Calculated properties

With rev-vdW-DF2+SOC, we obtain for Co4FeRe5 [P4/mmm] (remark: doubtful) a net magnetic moment of 0.01 μB/atom. Calculations on Fe2InZr [P4/mmm] with GGA-PBEsol yield a net magnetic moment of 0.24 μB/atom. Calculations on AlFe3Ge2 [P6/mmm] (alternating spin-up and spin-down (0001) planes) with GGA-PBEsol yield a net magnetic moment of 0.00 μB/atom. Calculations on Ba3Ta2CrO9 [P-3m1] (+1% uniaxial strain along [0001]) with r2SCAN+rVV10 yield a net magnetic moment of 0.13 μB/atom. With GGA-PBEsol, we obtain for Cr3Pt5 [P4/mmm] (lattice parameters set to V3Pt5 values) a net magnetic moment of 0.09 μB/atom. Calculations on langasite Ba3Fe3O14Si2Ta (up-up-down spin configuration) with SOGGA yield a net magnetic moment of 0.22 μB/atom. With PBEsol+SOC, we obtain for F6MnNa2 [P-31m] (ferromagnetic order) a net magnetic moment of 0.33 μB/atom. With HSE, we obtain for CsTiS2 [R3m] a net magnetic moment of 0.25 μB/atom. Calculations on FeNiPt2 [P2/m] with LDA yield a net magnetic moment of 1.05 μB/atom. With BEEF-vdW, we obtain for CrN [I4/mmm] a net magnetic moment of 0.00 μB/atom. With PBEsol+SOC, we obtain for ClEu2H3 [P-3m1] (+0.8% equibiaxial strain in (0001)) a net magnetic moment of 2.32 μB/atom. Calculations on La3CoInS7 [P63] (spins ferromagnetic) with HSE yield a net magnetic moment of 0.08 μB/atom. With HSE, we obtain for Cu6MnMo [P-6m2] (remark: not the ground state) a net magnetic moment of 0.59 μB/atom. With WC, we obtain for ZrMn2Pd9 [P4/mmm] (+2.4% uniaxial strain along [100]) a net magnetic moment of 0.70 μB/atom. With r²SCAN, we obtain for Co4Ga3V [Cmcm] (10 GPa) a net magnetic moment of 0.26 μB/atom. With r²SCAN, we obtain for Pb2MnWO6 [C2/m] (spins up-up-down) a net magnetic moment of 0.17 μB/atom. Calculations on fergusonite DyNbO4 with GGA-PBEsol yield a net magnetic moment of 0.83 μB/atom. With r2SCAN+rVV10, we obtain for MnFePdNi5 [Amm2] a net magnetic moment of 1.35 μB/atom. Calculations on Ni4Si4Y3 [Immm] with GGA-PBE yield a net magnetic moment of 0.00 μB/atom. With TASK, we obtain for stannite-type CuInMn2Se4 [I-42m] (+1% [110] uniaxial strain) a net magnetic moment of 0.00 μB/atom. Calculations on quaternary Heusler CoCrFeGe [F-43m] (-0.8% equibiaxial strain in (001)) with LDA yield a net magnetic moment of 0.75 μB/atom. Measurements on unstrained CoCrFeGe (F-43m) find a saturation moment per atom of 0.7625 μB (polycrystal, 1.8 K, VSM). Calculations on melilite-type Ge2MnOS6Sr2 (alternating spin-up and spin-down (100) planes) with GGA-PBEsol yield a net magnetic moment of 0.00 μB/atom. With r²SCAN, we obtain for WCo6 [I4/mmm] a net magnetic moment of 1.53 μB/atom. Calculations on BiCoO3 [R3m] with MS-B86bl yield a net magnetic moment of 0.00 μB/atom.